Computed values

We ran RPBE on a 2D sheet of WSSe (+2% in-plane uniaxial strain perpendicular to the shortest lattice vector) and found that its mean electron mass is 0.36 m_e.
We ran PET-OMat-S (machine-learned potential) on Ti$_2$Ga$_3$ (space group P4/m, No. 83) and found that its volume is 15.9 Å³/atom. Measurements on it find a volume of 15.84 Å³/atom (diffraction).
When Co (space group Im-3m) is calculated with optB86b-vdW, the net moment is 1.68 μB/atom. Experiment gives it a saturation moment per atom of 1.41 μB (bcc).
We ran DFT (LDA) on RuNiSi$_2$ (space group P2$_1$, No. 4) (+1.6% (100) biaxial strain) (remark: without LO-TO splitting) and found that its top optical phonon is 441 cm-1.
When Ca$_2$TiRuO$_6$ (space group P4/mmm, No. 123) is calculated with rVV10, the energy of formation is -2.61 eV/atom.
When Ti$_2$MnOs (space group Fm$\bar{3}$m, No. 225) (at 1.5 GPa) is calculated with SCAN, the density of states within about 0.2 eV of the Fermi level is 0.524 states/eV per atom, the mean Fermi velocity is 5.040 10⁵ m/s, the spin polarisation near the Fermi level is -54.09 % and the largest spin moment on one atom is 0.951 μB.
We ran DFT-PBEsol on In$_2$GaAlO$_6$ (space group R3, No. 146) (+2% (0001) biaxial strain) and found that its calculated smallest direct gap is 2.150 eV.
When a 2D sheet of GeSnI$_4$ (in-plane strain: -0.75%, biaxial) is calculated with DFT-PBE, the mean distance to the nearest neighbour is 3.073 Å, the height between the outermost atoms is 3.690 Å, the shortest distance from Ge to its first shell of neighbours is 3.047 Å and the longest distance from Ge to its first shell of neighbours is 3.052 Å.
We ran PET-OMat-S (machine-learned potential) on CsRe$_2$P$_2$ (space group I4/mmm, No. 139) and found that its energy of formation is -0.21 eV/atom.
When MgI$_2$ (space group R$\bar{3}$m, No. 166) (+3% (0001) biaxial strain) is calculated with r2SCAN+rVV10, the volume is 35.9 Å³/atom. Experiment gives unstrained MgI2 (P-3m1) a volume of 34.18 Å³/atom (150 K, diffraction).
When La$_2$Co$_2$GaB$_2$ (space group C2/c, No. 15) is calculated with DFT-PBE, the net moment is 0.00 μB/atom.
When RuNi$_2$Cu (space group Cmmm, No. 65) is calculated with DFT (LDA), the energy of formation is 0.13 eV/atom.